LiB(OH)4 [P21] was studied in r2SCAN+rVV10, where its volume equals 7.8 Å³ per atom. Experiment gives LiB(OH)4 (Pbca) a volume of 7.76 Å³/atom (120 K, diffraction).

Within r2SCAN+U, CoIr$_{3}$O$_{14}$Pr$_{4}$ [R$\bar{3}$m, rhombohedral] (remark: 4f moments left out) is found to have a largest atomic moment of 2.48 μB, a magnetisation of 0.08 T and a size of the spin polarisation at Fermi level of 100 %.

Within DFT-HSE06, Na2B3 [I4/mmm] is found to have a calculated band gap of 1.26 eV.

monoclinic Fe$_{2}$MnLi$_{3}$O$_{6}$ [C2/m, monoclinic] was studied in r2SCAN+U, where its net moment equals 0.00 μB per atom.

Within DFT-PBE, orthorhombic NbCl$_{4}$ (niobium tetrachloride) [Immm, orthorhombic] is found to have an energy of formation of -1.35 eV per atom. Experiment gives NbCl4 (C2/m) a formation enthalpy of -694.5 kJ/mol, or -1.44 eV/atom (298 K).

monoclinic MgC$_{2}$O$_{4}$ (magnesium oxalate) [P2$_{1}$/c, monoclinic] was studied in DFT-HSE06, where its calculated least direct gap equals 5.45 eV, its density equals 2.57 g/cm³ and its energy above competing phases equals 94 meV/atom.

tetragonal Bi$_{2}$Ti$_{2}$SrO [P4/mmm, tetragonal] was studied in DFT-r2SCAN, where its energy of formation equals -1.36 eV per atom.

beta-manganese dioxide (double counting: following, kelvin: 600) was studied in PBEsol+DMFT at 600 K with no U on the anions, where its magnetic ions' share of the states at the poorer edge of the gap by DMFT, taken as 0 if there is no gap or a wide band sets it equals 56 %.